Computed values

r2SCAN run on Ag3Sb in P63/mmc finished: magnetic moment = 0.00 μB per atom
r2SCAN run on KSc6Zr2N9 in P63/mmc finished: magnetic moment = 0.00 μB per atom
r2SCAN run on NiAs-type RhBi finished: magnetic moment = 0.00 μB per atom
r2SCAN run on FeGa7(BAs4O16)(AsO4)5 in C2 (remark: the magnetic order is undecided) finished: magnetic moment = 0.09 μB per atom
r2SCAN run on Cs2CuSbO4 in P21/m finished: magnetic moment = 0.00 μB per atom
r2SCAN run on PdPtCdPb in Cmcm finished: magnetic moment = 0.00 μB per atom
r2SCAN+rVV10 run on PdGe2 in Pa-3 finished: magnetic moment = 0.00 μB per atom
r2SCAN run on trigonal barium disilicide in P-3m1 finished: magnetic moment = 0.00 μB per atom
r2SCAN run on MnNi6Ge6 in P6/mmm finished: magnetic moment = 0.00 μB per atom
HSEsol run on cesium silver indium chloride double perovskite finished: magnetic moment = 0.00 μB per atom
r2SCAN run on NiPt in P63/mmc finished: magnetic moment = 0.57 μB per atom; vs measured: Ni0.5Pt0.5 (alloy, Fm-3m): saturation moment per atom 0.22 μB (average moment per atom)
r2SCAN run on Ag3Ga3W2O12 in Ia-3d finished: magnetic moment = 0.00 μB per atom
r2SCAN+U+rVV10 run on NiVTcO7 in R-3 finished: magnetic moment = 0.00 μB per atom
r2SCAN run on TiNiRh2 in P42/mmc finished: magnetic moment = 0.00 μB per atom
r2SCAN+rVV10 run on CsMgBi in Pnma finished: magnetic moment = 0.00 μB per atom
r2SCAN run on Y3Cu3P4 in R-3m finished: magnetic moment = 0.00 μB per atom
r2SCAN run on BiAsO3 in P-1 finished: magnetic moment = 0.00 μB per atom
HSE06 run on ThB4O8 in Pnma finished: magnetic moment = 0.00 μB per atom
r2SCAN run on AuGe2 in Pa-3 finished: magnetic moment = 0.00 μB per atom
PBEsol run on PdSi9 in R-3m finished: magnetic moment = 0.00 μB per atom
r2SCAN run on MoOsSi in Pnma finished: magnetic moment = 0.00 μB per atom
r2SCAN run on CuAl2PN4 in Pmc21 finished: magnetic moment = 0.00 μB per atom
r2SCAN run on KNaCuNbOTe3 in P21/c finished: magnetic moment = 0.00 μB per atom
r2SCAN run on HfGeO4 (hafnium germanate) in P1 finished: magnetic moment = 0.00 μB per atom